DFT results

compound; space group; case; experiment; method; remark; result
tetragonal SRO; I4/mcm; -; SrRuO3 (Pnma): net moment = 0.324 μB/atom (roughly, extrapolated to 0 K, by SQUID magnetometry, on a single crystal); GGA-PBE; -; net moment 0.38 μB/atom
Rb₆OBr₄; R3̄c; -; -; GGA-PBEsol; -; calculated smallest direct gap 1.660 eV
RbCdF₃ (rubidium cadmium trifluoride); Pm3̄m; -0.75% biaxial strain in the (110) plane; -; WC; -; volume 17.1 Å³/atom
BiCdS₂Br; C2/m; -; -; HSE06@PBE; -; calculated band gap 2.56 eV
Sn₂CaBaO₆; P4/mmm; -; -; GGA-PBE; -; "density 6.036 g/cm³; mean distance to the nearest neighbour 2.229 Å; lattice constant a 5.842 Å; lattice constant c 4.117 Å; mean distance from the Sn site to its 6 nearest neighbours 2.064 Å"
Zr2S3Se; P3m1; -; -; PET-OMAD-S+D3(BJ) (machine-learned potential); without LO-TO splitting; top optical phonon 349 cm-1
NbSiC2; R3m; -; -; GGA-PBE; -; "density of states within about 0.2 eV of the Fermi level 0.469 states/eV per atom; mean Fermi velocity 3.320 10⁵ m/s"
Ni₃IrGeSi₃; Pm; +1.5% biaxial strain in the (001) plane; -; GGA-PBEsol; -; "density of states within about 0.2 eV of the Fermi level 0.289 states/eV per atom; energy relative to the unstrained cell 5.133 meV/atom; mean in-plane stress, positive in tension 4.277 GPa"
W₃HfSe₈; P1; -; -; GGA-PBEsol; -; "density 9.729 g/cm³; mean distance to the nearest neighbour 2.526 Å; lattice constant a 5.875 Å; lattice constant b 5.953 Å; lattice constant c 6.674 Å; mean distance from the W site to its 7 nearest neighbours 2.622 Å"
Si₅C₃Ge₂; I4̄m2; +1.5% biaxial strain in the (001) plane; -; GGA-PBEsol; -; volume 14.0 Å³/atom
Ag (elemental silver); I4/mmm; -; -; GGA-PBEsol; doubtful; energy relative to the fcc structure 35.38 meV/atom
FeCl2; R-3m; -; formation enthalpy = -1.1808 eV/atom (298.15 K); GGA-PBEsol; doubtful: it includes the strain energy of another functional's geometry; energy of formation -0.75 eV/atom
AlGa₃N₄; Pm; +3% shear strain between [010] and [001]; -; MACE-MPA-0 (machine-learned potential); -; "energy relative to the unstrained cell 3.310 meV/atom; shear stress 3.099 GPa"
WNbS₄; P3̄m1; -1.5% biaxial strain in the (0001) plane; -; PBE+D3(BJ); -; calculated band gap 0.00 eV
ScB7N8; P-6m2; -; -; PBE+D3(BJ); -; volume 9.9 Å³/atom
Ti₂InKO₆; P4/mmm; at 5 GPa; -; GGA-PBEsol; -; calculated smallest direct gap 0.912 eV